First-principles data

When 3R-molybdenum(IV) sulfide (applied [0001]–[11-20] shear of +1.5%) is calculated with PBE+D3(BJ), the min. optical phonon freq. at Γ (imag. as negative) is 285.2 cm-1.

We ran PET-MAD-S 1.6 (machine-learned potential) on orthorhombic lithium magnesium nitride (-3% equibiaxial strain in (100)) and found that its E(ε) − E(0) is 14.35 meV per atom and its mean in-plane stress σ_∥ (positive = tensile) is -7.923 GPa.

When the lutetium gallium yttrium nitride LuGaYN3 in #44 is calculated with RPBE, the formation energy per atom is -0.88 eV atom⁻¹.

When the Zr-Au-Sn compound Zr5AuSn3 in #193 is calculated with r²SCAN+rVV10, the density of states N(E) averaged over approximately E_F ± 0.4 eV is 0.725 states/eV per atom.

We ran DFT-r2SCAN on the rubidium cobalt nickel fluoride Rb2CoNi3F10 in #2 and found that its largest single-site spin moment (m_max) is 2.830 Bohr magnetons.

When TaSe2 (tantalum diselenide) in #194 is calculated with r²SCAN+rVV10, the volume per atom is 22.4 A^3/atom. As measured, it has a volume of 21.58 Å³/atom (diffraction).

When ordered Si0.25Ge0.75C in #215 is calculated with AM05, the theoretical electronic band gap is 1.69 eV.

When the titanium vanadium oxide Ti3VO6 in #146 is calculated with rev-vdW-DF2, the net spin moment is 0.09 Bohr magnetons per atom.